DFT results

Calculations on Pt3Ge in C2/m (at 3 GPa) with PBEsol (remark: doubtful) yield a DOS within ~0.2 eV of E_F of 0.230 states/eV per atom. With WC, we obtain for HfCrCN in P4/mmm a DOS within ~0.2 eV of E_F of 0.453 states/eV per atom, an average Fermi velocity of 3.965 10⁵ m/s, a spin polarization around the Fermi energy of 45.97 % and a maximum local spin moment of 2.237 Bohr magnetons. With PET-OMAD-S (machine-learned potential), we obtain for tin monophosphide in P-3m1 a heat of formation of -0.02 eV per atom. As measured, unstrained FeCo (Pm-3m) has a volume of 11.66 Å³/atom (diffraction). With MEAM (force field), we obtain for FeCo in Cmm2 (+4.5% biaxial strain in the (010) plane) a volume per atom of 12.0 Å3/atom. Calculations on Pb3Sn in Fm-3m with PET-OMat-S (machine-learned potential) (remark: without LO-TO splitting) yield a highest Γ-point phonon frequency of 60 cm⁻¹. Calculations on PbCoCr2 in Fm-3m with optB86b-vdW yield a DOS within ~0.2 eV of E_F of 1.082 states/eV per atom, an average Fermi velocity of 1.947 10⁵ m/s, a spin polarization around the Fermi energy of 44.52 % and a maximum local spin moment of 2.713 Bohr magnetons. In experiments on unstrained NiP2 (C2/c), the optical gap is 0.73 eV (298 K). Calculations on monoclinic nickel diphosphide in C2/c (+1.6% biaxial strain in the (100) plane) with HSEsol (remark: doubtful: the k-points may have missed a band edge, or a crossing of bands) yield a calculated band gap of 1.05 eV. With SevenNet-0+D3(BJ) (machine-learned potential), we obtain for Sn5SiGe6 in P3m1 (-2% biaxial strain in the (11-20) plane) a volume per atom of 27.0 Å3/atom. Calculations on WTaSSe3 in P3m1 (+1.5% biaxial strain in the (0001) plane) with PBE+D3(BJ) yield a DOS within ~0.2 eV of E_F of 0.435 states/eV per atom, a strain-induced change in total energy of 5.973 meV atom⁻¹ and a mean in-plane normal stress in the tension-positive convention of 3.348 GPa. Calculations on SnTiPb2O6 in Pmm2 (-0.5% uniaxial strain along [100]) with MACE-MPA-0 (machine-learned potential) yield a strain-induced change in total energy of 0.152 meV atom⁻¹ and a uniaxial tensile stress (negative in compression) of -0.711 GPa. As measured, ZnS (P63mc) has a band gap of 3.84 eV (6H). Calculations on 6H-zinc sulfide (started as P63mc (form 2)) with PBE0@PBE yield a calculated band gap of 3.93 eV. Calculations on Nb3HfN4 in Cm with r2SCAN yield a DOS within ~0.4 eV of E_F of 0.304 states/eV per atom. Calculations on vacancy-ordered double perovskite Cs2SnCl6 in Fm-3m (-3% biaxial strain in the (110) plane) with PBE+D3(BJ) yield a CBM effective mass of 0.65 m_e. Experimentally, AlN (F-43m) has a highest zone-centre phonon of 646 cm⁻¹ (film, infrared spectroscopic ellipsometry). With PBEsol, we obtain for aluminum nitride (-1.5% uniaxial strain along [11-20]) (remark: without LO-TO splitting) a highest Γ-point phonon frequency of 720 cm⁻¹. With PET-OMat-S (machine-learned potential), we obtain for CoRhRuTa in Pmmm (-1.5% uniaxial strain along [010]) (remark: without LO-TO splitting) a highest Γ-point phonon frequency of 224 cm⁻¹. With PBE, we obtain for VSi4C5 in Imm2 a magnetization M of 0.10 μB/atom. With MACE-MPA-0 (machine-learned potential), we obtain for Ta2Ag2P3Cl3 in Amm2 a lowest zone-center optical phonon frequency (negative if imaginary) of 46.43 cm⁻¹. With r2SCAN, we obtain for Ge3Si3N8 in Pm (+1.6% biaxial strain in the (001) plane) (remark: doubtful) a strain-induced change in total energy of 7.184 meV atom⁻¹. Calculations on a 2D slab of PbZnCl6 with LDA yield an IP of 8.12 eV. With HSE06@PBE, we obtain for ordered Sn0.5Ge0.5Se0.25Te0.75 in Cm (+0.75% uniaxial strain along [001]) a calculated band gap of 0.40 eV. Experiment gives unstrained CdTe (F-43m) a highest zone-centre phonon of 141 cm⁻¹ (Raman scattering). With PBE, we obtain for cadmium telluride (+3% biaxial strain in the (111) plane, other dimensions held) (remark: without LO-TO splitting) a highest Γ-point phonon frequency of 121 cm⁻¹. With r2SCAN, we obtain for ordered Hf0.125Ti0.875Si in Fmmm (+3% biaxial strain in the (100) plane) a DOS within ~0.4 eV of E_F of 0.559 states/eV per atom, a strain-induced change in total energy of 15.13 meV atom⁻¹ and a mean in-plane normal stress in the tension-positive convention of 5.521 GPa. With PBEsol, we obtain for ordered Mg0.5Cd0.25Zn0.25O in P4/mmm (-1.5% biaxial strain in the (001) plane) a strain-induced change in total energy of 4.615 meV atom⁻¹ and a mean in-plane normal stress in the tension-positive convention of -4.445 GPa. Calculations on ordered Ta0.5Nb0.5As in R-3m with TPSS (remark: doubtful: it includes the strain energy of another functional's geometry) yield a heat of formation of -0.11 eV per atom. With PET-OMat-S (machine-learned potential), we obtain for AlAgTi2 in P4/mmm a volume per atom of 16.6 Å3/atom. With MACE-MPA-0 (machine-learned potential), we obtain for Li2Ta2O3Te3 in R3 (remark: without LO-TO splitting) a highest Γ-point phonon frequency of 557 cm⁻¹. With PBE, we obtain for PtPdGeSi in Pm (-4.5% biaxial strain in the (100) plane) a volume per atom of 15.4 Å3/atom. Calculations on ordered MoSe0.5Te1.5 in P3m1 (+1% biaxial strain in the (0001) plane) with rev-vdW-DF2 yield a strain along the (0001) plane normal of -0.471 %. Calculations on V5Hf3N8 in Pmm2 with WC yield a DOS within ~0.4 eV of E_F of 0.468 states/eV per atom. With LDA, we obtain for HgClI in P-4m2 (remark: doubtful: it relaxed to a cell whose proportions differ from the given one's by over 8%) a hole conductivity effective mass (directional harmonic mean) of 0.448 m_e. With r2SCAN, we obtain for La2ScAlO6 in I4/m (+1% biaxial strain in the (001) plane) (remark: doubtful) a hole conductivity effective mass (directional harmonic mean) of 1.044 m_e. Calculations on a 2D slab of tungsten disulfide (+1.5% biaxial strain in its plane) with PBE (remark: without LO-TO splitting) yield a highest Γ-point phonon frequency of 420 cm⁻¹.